First-principles data

Task: estimate the MS-B86bl result for trigonal UCu<sub>2</sub>As<sub>2</sub> (P-3m1, No. 164).
Answer: net magnetic moment μ 0.40 μ_B/atom

When unstrained TaSe2 (P63/mmc) is measured, the volume is 21.58 Å³/atom (diffraction).
Task: estimate the rVV10 result for 2H-TaSe2 (P63/mmc) (-2% uniaxial strain along [11-20]).
Answer: atomic volume 22.8 Å^3/atom